First-principles data

With PBEsol, we obtain for Pb3HfSn2O9 (Cmmm) (remark: doubtful) a CBM effective mass of 0.30 m₀. With Stillinger-Weber (force field), we obtain for Zn3S2Se (Cc) a cell volume per atom of 21.0 Å³ per atom. With PBE, we obtain for Cd2 Mg1 S5 Zn2 (R3m) a CBM effective mass of 0.17 m₀. Calculations on ordered Mg0.5Zn0.5F2 (Cmmm) with GLLB-SC (remark: doubtful) yield a directionally averaged hole effective mass (harmonic mean) of 1.539 m₀. Calculations on Ga3 In1 Se2 Te2 (P3m1) with SevenNet-0+D3(BJ) (machine-learned potential) yield a GH of 10.22 GPa, a Young's modulus (Voigt–Reuss–Hill average) of 26.99 GPa, a second-order elastic constant C11 of 55.19 GPa, a second-order elastic constant C12 of 24.94 GPa, a second-order elastic constant C13 of 11.19 GPa and a second-order elastic constant C33 of 33.53 GPa. Calculations on Cu1 W1 (P4/mmm) with PBE yield a mean nearest-neighbour (NN) spacing of 2.642 Å, a unit-cell parameter a of 2.642 Å, a cell parameter along the c axis of 4.020 Å and an average of the 14 shortest interatomic distances from the Cu site of 2.857 Å. Calculations on Ba2 Fe1 Hg1 S4 (P4/mmm) (+1% (110) biaxial strain) with PBEsol yield a unit-cell parameter a of 4.552 Å, a cell parameter along the c axis of 10.69 Å, a mass per unit volume of 4.942 g/cm^3, a mean nearest-neighbour (NN) spacing of 2.519 Å, a min. S–1NN distance of 2.276 Å and a distance from S to its farthest first-shell neighbor of 2.365 Å. With PBE+D3(BJ), we obtain for S1 Se1 Sn1 (P1) (+0.5% (001) biaxial strain) a cell volume per atom of 24.2 Å³ per atom. Calculations on ordered W0.5Mo0.5Rh3 (P-6m2) with PBE yield an E_f of -0.27 eV atom⁻¹. With PBE, we obtain for Ag1 Al1 S1 Se1 (R3m) (-1.5% (0001) biaxial strain) a cell volume per atom of 23.7 Å³ per atom. With PBEsol, we obtain for ordered Ta1.5Nb0.5O5 (Pmm2) (ε_biax = +1.5% in the (001) plane, all other strains zero) a CBM effective mass of 0.57 m₀. Calculations on ordered Ga0.5Al0.5P (R3m) (P = 1.5 GPa) with PET-OMat-S (machine-learned potential) yield a cell volume per atom of 20.5 Å³ per atom. Calculations on Ba1 Bi1 Na1 O6 Zr1 (P4/nmm) (uniaxially strained by -0.5% along [110]) with r²SCAN yield a calculated electronic band gap of 2.00 eV. With SevenNet-0 (machine-learned potential), we obtain for Mo2 P4 Ta1 W1 (Cm) (+1% (100) biaxial strain) a cell volume per atom of 15.0 Å³ per atom. In the lab, unstrained GdH3O3 (P63/m) shows a saturation moment per atom of 0.9986 μB (powder, in a saturating field, 2 K, SQUID magnetisation). With PBE, we obtain for GdH3O3 (P63/m) (-1% biaxial strain in the (0001) plane) a total magnetic moment per atom of 1.00 μB/atom. Calculations on Pb2AlSbO6 (P4/mmm) with MACE-MPA-0 (machine-learned potential) (remark: without LO-TO splitting) yield a highest-frequency Γ mode without LO–TO splitting of 706 cm-1. Calculations on Cd1 Se1 Te1 Zn1 (P3m1) with PBE+D3(BJ) yield a directionally averaged hole effective mass (harmonic mean) of 0.195 m₀. With PBEsol, we obtain for HfZrTi2Cr8 (P3m1) (on the lattice of HfZrTi2W8) (remark: doubtful) a N(E) within ~0.4 eV of EF of 1.268 states/eV per atom, a spin polarization near the Fermi level of 1.62 % and a largest atomic spin magnetic moment of 1.811 Bohr magnetons. Calculations on C5 Ge1 Si4 Sn2 (Cm) ([010]–[100] shear strain: +2.25%) with r²SCAN yield a mean nearest-neighbour (NN) spacing of 1.961 Å, a min. C–1NN distance of 1.853 Å and a distance from C to its farthest first-shell neighbor of 1.997 Å. Calculations on WP2 (C2/m) (+1% biaxial strain in the (010) plane) with PBEsol yield a N(E) within ~0.2 eV of EF of 0.279 states/eV per atom, a strain energy per atom of 4.507 meV per atom and a half-trace of the in-plane stress tensor (compression negative) of 4.901 GPa. In experiments on unstrained NiAl (Pm-3m), the volume is 11.96 Å³/atom (diffraction). Calculations on B2 NiAl (Pm-3m) (+1.6% biaxial strain in the (111) plane) with PBE yield a cell volume per atom of 12.4 Å³ per atom. Calculations on a two-dimensional crystal of Br1 Ge2 P1 (biaxial strain ε∥ = -2%) with HSEsol yield a calculated electronic band gap of 1.38 eV. With MACE-MPA-0 (machine-learned potential), we obtain for HfZrCoP (P21/m) (remark: without LO-TO splitting) a highest-frequency Γ mode without LO–TO splitting of 297 cm-1. Calculations on a two-dimensional crystal of Cl6 Cr1 V1 (uniaxial ΔL/L0 = -0.5% along the in-plane direction orthogonal to a shortest lattice vector) with PBE yield a total magnetic moment per atom of 0.62 μB/atom. With revTPSS, we obtain for MgZn3O4 (Pm) (remark: doubtful: it includes the strain energy of another functional's geometry) an E_f of -1.69 eV atom⁻¹. With rev-vdW-DF2, we obtain for C (carbon) (R-3m) a min. optical phonon freq. at Γ (imag. as negative) of 13.63 cm-1. In experiments on Al1 Br2 Cl2 Cu1 (alloy, P-42c), the optical gap is 4.39 eV (diffuse reflectance onset). Calculations on Al1 Br2 Cl2 Cu1 (Cm) with r²SCAN yield a calculated minimum direct band gap of 2.025 eV. With PBE, we obtain for a two-dimensional crystal of ordered HfSe1.5S0.5 (uniaxial Δa/a0 = +1.6%, with a the shortest lattice vector) a CBM effective mass of 0.35 m₀. With PBE, we obtain for Co2 Cu1 (P4/mmm) a cell volume per atom of 13.7 Å³ per atom. With WC, we obtain for SrMg2N2 (P4mm) (remark: doubtful) a directionally averaged hole effective mass (harmonic mean) of 1.214 m₀. In the lab, unstrained Nb1 P1 Se1 (Immm) shows a volume of 17.15 Å³/atom (diffraction). Calculations on Nb1 P1 Se1 (Immm) (uniaxially strained by +3% along [010]) with PET-MAD-S 1.6 (machine-learned potential) yield a cell volume per atom of 17.7 Å³ per atom. Calculations on Sc1 Zn3 (P63/mmc) with PBE yield a cell volume per atom of 16.7 Å³ per atom.